Calculated properties

- Mo₄S₆TeSe (P1): r2SCAN+D3(BJ) heat of formation -0.9 eV atom⁻¹
- Fr4K2I5Cl (P-3m1): hybrid DFT (HSE06) heat of formation -1.7 eV atom⁻¹
- Ga₄Al₃P₇ (I-4m2): DFT (LDA) (remark: doubtful: it includes the strain energy of another functional's geometry) heat of formation -0.5 eV atom⁻¹
- Mn₅ZnGa₄ (P4/mmm): PET-OMat-S (machine-learned potential) heat of formation -0.1 eV atom⁻¹
- IrNiGe2 (Pmc21): PET-OMat-S (machine-learned potential) heat of formation -0.3 eV atom⁻¹
- Ti₃Sn (Pmmn): vdW-DF-cx (remark: doubtful: it includes the strain energy of another functional's geometry) heat of formation -0.3 eV atom⁻¹
- Zr₂Ni₃Sn₂ (R3m): DFT-PBEsol heat of formation -0.6 eV atom⁻¹
- cadmium metastannate (CdSnO₃) (R3c): DFT (r2SCAN) heat of formation -1.6 eV atom⁻¹
- CsInBr₂ (C2/c): DFT-PBEsol heat of formation -1.3 eV atom⁻¹
- InGaLu₂O₆ (C2/m): optB88-vdW (remark: doubtful: it includes the strain energy of another functional's geometry) heat of formation -2.9 eV atom⁻¹
- Sc₂Ti₂Cu₈InGa₃ (I4/mmm): PET-OMat-S (machine-learned potential) heat of formation -0.1 eV atom⁻¹
- zinc telluride (ZnTe) (Pmmn): BEEF-vdW heat of formation -0.4 eV atom⁻¹ [observed: ZnTe (F-43m): formation enthalpy = -119.2 kJ/mol (experimental value from handbooks)]
- Sb₃Te₂Se₂ (C2/m): optB86b-vdW (remark: doubtful: it includes the strain energy of another functional's geometry) heat of formation -0.1 eV atom⁻¹
- Sr₄S₃ (R-3m): rev-vdW-DF2 (remark: doubtful: it includes the strain energy of another functional's geometry) heat of formation -1.9 eV atom⁻¹
- Pb₄MgSe₃S₂ (P1): PET-MAD-S 1.6 (machine-learned potential) heat of formation -0.8 eV atom⁻¹
- Y₂Pt₆P (C2/m): DFT (r2SCAN) heat of formation -1.1 eV atom⁻¹